Calculated properties

Compound	Space group	System	Method	Mean atomic volume [Å³ per atom]	measured
AlCuAg2	P3m1	uniaxial strain ε = +0.8% along [11-20]	GGA-PBEsol	15	-
Zr2CaPbO6	P4/mmm	-	GGA-PBE	14	-
AlIn4N5	R-3m	-	SevenNet-l3i5 (machine-learned potential)	12	-
Li2Ca2SbAs	Pmm2	+2.4% uniaxial strain along [100]	PET-MAD-S 1.6 (machine-learned potential)	24	-
rock-salt TiN	Fm-3m	-	r²SCAN	10	volume = 9.49 Å³/atom (diffraction)
InS	P63mc	-	r²SCAN+D3(BJ)-ATM	27	InS (Pnnm): volume = 23.29 Å³/atom (diffraction)
TiSnBa2O6	P4/mmm	-1.5% isotropic strain within the (110) plane	SevenNet-0 (machine-learned potential)	14	-
In2Sc3N5	I4/mmm	+2% isotropic strain within the (001) plane	MACE-MPA-0+D3(BJ) (machine-learned potential)	12	-